| Compound | Symmetry | Case | Theory | Remark | Result | measured |
|---|---|---|---|---|---|---|
| ordered Sn0.5Ge0.5O2 | No. 65 | uniaxial [010] strain of +0.75% | DFT (PBE) | doubtful | εs 15 | - |
| Bi3SbTe6 | - | sheet | HSE06@PBE | - | calculated smallest valence-to-conduction band gap at the same k-point 1.564 eV | - |
| ordered YIn0.5Al0.5N2 | No. 10 | - | PET-OMAD-S (machine-learned potential) | - | enthalpy of formation -1.1 eV per atom | - |
| PdS2 | No. 164 | - | PBE+D3(BJ) | - | volume per atom 17 Å^3/atom | PdS2 (Pbca): volume = 18.99 Å³/atom (diffraction) |